First-principles data

[PET-OMat-S (machine-learned potential)] Ta-Ru-Co-Ti compound TaRuCoTi (P4mm): lowest Γ-point phonon frequency excluding acoustic modes (imaginary reported as negative) = 125.6 cm^-1
[r²SCAN] barium yttrium niobium oxide (Ba2YNbO6) (Fm-3m), +5.4% [110]/[001] shear strain: lowest Γ-point phonon frequency excluding acoustic modes (imaginary reported as negative) = 39.17 cm^-1
[PET-OMat-S+D3(BJ) (machine-learned potential)] yttrium indium gallium nitride (YInGa2N4) (I-4): formation energy per atom = -0.7 eV atom⁻¹
[PBE] Pd-Ni compound PdNi3 (Cmmm), uniaxial strain ∥ [001]: +0.5%: length of lattice vector a = 5.150 angstrom, lattice parameter b = 7.180 angstrom, unit-cell edge length c = 2.633 angstrom, ρ = 9.636 g/cc, average nearest-neighbor distance ⟨dNN⟩ = 2.572 angstrom, minimum first-shell distance around Ni = 2.572 angstrom
[Stillinger-Weber (force field)] cadmium mercury telluride (CdHgTe2) (R3m): volume = 34 A^3/atom
[PBEsol] rock-salt CdS, under biaxial strain of +3% in the (001) plane: theoretical band-gap energy = 0.0 eV; vs lab value: unstrained CdS (wurtzite, P63mc): band gap 2.5 eV
[SevenNet-l3i5 (machine-learned potential)] Ti3Sn (Pm-3m), +1.5% uniaxial strain along [001]: volume = 18 A^3/atom
[PBEsol] L10 AuAg (P4/mmm), +0.5% biaxial strain in the (100) plane: density of states within about 0.2 eV of the Fermi energy = 0.238 states/eV per atom, average band velocity magnitude at EF = 11.69 10⁵ m/s, E_strain = 0.576 meV/atom, average in-plane stress (tensile positive) = 1.131 GPa
[B3LYP] BePb4SSe4 (I4mm): theoretical Eg^dir = 1.688 eV
[r²SCAN] NiAs-type VS (P63/mmc): theoretical band-gap energy = 0.0 eV
[LDA] titanium oxide (TiO2) (P6422), under biaxial strain of -2% in the (0001) plane: volume = 19 A^3/atom; vs lab value: unstrained TiO2 (P42/mnm): volume 10.39 Å³/atom (diffraction)
[r²SCAN] ZnIn2SiO6 (P-6m2): volume = 12 A^3/atom
[RPBE] InAl7N8 (P3m1), on the lattice of GaAl7N8: theoretical Eg^dir = 1.516 eV
[PBEsol] rhodochrosite (MnCO3) (R-3c), under biaxial strain of +2% in the (10-10) plane: theoretical Eg^dir = 2.181 eV
[GW (G0W0@LDA)] tin platinum sulfide (SnPtS4) (P3m1) (remark: doubtful: the k-points may have missed a band edge, or a crossing of bands): theoretical Eg^dir = 2.100 eV
[PBEsol] ZrOSe (P-4m2): volume = 21 A^3/atom
[PBEsol] LiBGeO4 (I-4), +1.2% biaxial strain in the (001) plane: theoretical band-gap energy = 4.6 eV
[GFN1-xTB (tight binding)] Ga3P2As (P3m1) (remark: without LO-TO splitting): top zone-centre optical mode = 327 cm^-1
[PBE] tin zirconium nitride (SnZr2N4) (Imma): volume = 14 A^3/atom
[r2SCAN+rVV10] copper tin oxide (CuSnO2) (P4mm) (remark: doubtful): density of states within about 0.2 eV of the Fermi energy = 0.313 states/eV per atom
[r²SCAN] ScAl3C3 (P63/mmc): lowest Γ-point phonon frequency excluding acoustic modes (imaginary reported as negative) = 58.75 cm^-1
[PBEsol] Li3Mn3SbO8 (C2/m), +3.6% biaxial strain in the (001) plane, other dimensions held: maximum local spin moment = 4.357 Bohr magnetons, E_strain = 14.51 meV/atom, average in-plane stress (tensile positive) = 6.120 GPa
[PBEsol] NdAu2Sn2 (I4/mmm): formation energy per atom = -0.5 eV atom⁻¹
[PET-MAD-S 1.6 (machine-learned potential)] InNaO (P4/mmm), +2.25% biaxial strain in the (110) plane: E_strain = 8.513 meV/atom, average in-plane stress (tensile positive) = 3.507 GPa